| Formula | Symmetry | System | Method | Remark | Result | experiment |
|---|---|---|---|---|---|---|
| wolframite-type MnMoO4 | P2/c | point defect In_Mn, substituted fraction x = 1/4 | PBE | not the ground state | computed widest band gap in the vicinity of the Fermi level 0.290 eV; computed E_LUMO − E_HOMO 0.000 eV | - |
| Ga2AlN3(11-20) | P3m1 | 6.3 Å slab | PBE0@PBE | - | computed smallest direct gap 3.947 eV | Ga2AlN3 (alloy, P63mc): band gap = 4.09 eV (film, photoluminescence peak) |
| BaCuP(11-20) | P63/mmc | 6.3 Å slab | PBE | - | electron affinity (EA) 2.8 eV | - |
| Sn2SSe | Pmn21 | (100) surface, 6.2 Å film | PBEsol | - | electron affinity (EA) 4.3 eV | - |